Calculations on TiZr2Zn3 (P4/mmm) with rev-vdW-DF2 yield an electronic DOS in a window of about ±0.4 eV centered on the Fermi energy of 0.646 states/eV per atom. Calculations on CuAg2C3N3S3 (Cm, No. 8) with DFT-HSE06 yield a mean nearest-neighbor distance dNN(Cu) of 1.938 Å and a mean nearest-neighbor distance dNN(Ag) of 2.219 Å. Calculations on LiMgPtSn (F-43m) with revTPSS yield a formation energy from the elements of -0.67 eV per atom. Calculations on ordered RuCuZn1.5Cd0.5 (Fmmm, No. 69) ((001) biaxial strain, ε = +2%) with DFT-r2SCAN yield a largest Zn–ligand distance in the first coordination shell of 2.847 Å and an out-of-plane strain normal to (001) of -1.825 %. Calculations on BaSr4N2Te2 (C2/m, No. 12) with MACE-MPA-0 (machine-learned potential) yield a formation energy from the elements of -1.01 eV per atom. Calculations on 2H-gold with DFT-r2SCAN (remark: without LO-TO splitting) yield a highest-frequency Γ mode without LO–TO splitting of 134 cm⁻¹. As measured, GdAlO3 (Pnma) has a volume of 10.38 Å³/atom (295 K, diffraction). With DFT-HSE06, we obtain for gadolinium aluminate (R-3c, No. 167) a mean atomic volume of 10.3 Å^3/atom. With WC, we obtain for YLiO2 (R-3m, No. 166) a conduction-band effective mass of 0.49 m_0. With DFT-PBEsol, we obtain for strontium orthosilicate (I4/mmm, No. 139) an elastic constant C13 of 88.32 GPa, an elastic constant C33 of 251.1 GPa, an elastic constant C44 of 74.65 GPa, a VRH Poisson's ratio of 0.247, a longitudinal wave speed cL in a polycrystal of 6.860 km/s and a polycrystalline shear wave velocity of 3.975 km/s. Calculations on Ga4Al3PAs6 (R3m) with DFT-r2SCAN yield a conduction-band effective mass of 0.09 m_0. With WC, we obtain for CaTiN2 (Pmmn, No. 59) a computed Eg (direct) of 0.621 eV. With DFT-HSE06, we obtain for RbSrBi (P4/nmm, No. 129) a lattice parameter a of 5.741 Å, a c-axis length of 8.782 Å, a volumetric mass density of 4.383 g/cm3, a mean nearest-neighbor separation of 3.499 Å and a mean nearest-neighbor distance dNN(Rb) of 3.724 Å. Calculations on Cd2CuInS4 (I-42m) with vdW-DF yield a mean atomic volume of 25.6 Å^3/atom. Calculations on ordered Ga0.5Al0.5As0.5Sb0.5 (P3m1, No. 156) with DFT-r2SCAN yield a mean atomic volume of 25.8 Å^3/atom. With PET-OMat-S+D3(BJ) (machine-learned potential), we obtain for Al6As5Sb (P3m1, No. 156) (remark: without LO-TO splitting) a highest-frequency Γ mode without LO–TO splitting of 386 cm⁻¹. Calculations on ordered LaAlSe1.5S0.5 (Pm, No. 6) with DFT-r2SCAN yield a conduction-band effective mass of 0.59 m_0. With r2SCAN+D3(BJ), we obtain for CdI2-type VI2 (P-3m1) (+1.5% uniaxial strain along [1-100]) a wavenumber of the lowest-lying optical phonon at the Brillouin zone centre (negative if imaginary) of 89.45 cm⁻¹. With DFT-PBEsol, we obtain for Mg2La3In (Cmmm) (remark: without LO-TO splitting) a highest-frequency Γ mode without LO–TO splitting of 201 cm⁻¹. With DFT-PBEsol, we obtain for CdLuNO (Pmma) a conduction-band effective mass of 0.24 m_0. Calculations on Ca2MgO3 (Immm) with DFT (LDA) yield a computed Eg (direct) of 4.221 eV. Calculations on ordered Hg0.8Zn0.2S0.8Se0.2 (R3m, No. 160) with MACE-MPA-0 (machine-learned potential) yield a mean atomic volume of 26.4 Å^3/atom. Calculations on HfTi2C2N (P3m1, No. 156) with DFT-r2SCAN yield a lattice parameter a of 3.123 Å, a c-axis length of 7.613 Å, a volumetric mass density of 8.062 g/cm3 and a mean nearest-neighbor separation of 2.186 Å. Calculations on Sc2ZrAlN (P4/mmm, No. 123) with MACE-MPA-0 (machine-learned potential) (remark: without LO-TO splitting) yield a highest-frequency Γ mode without LO–TO splitting of 413 cm⁻¹. Calculations on Sr4PBiO (I4mm) with r2SCAN-L yield a conduction-band effective mass of 0.28 m_0.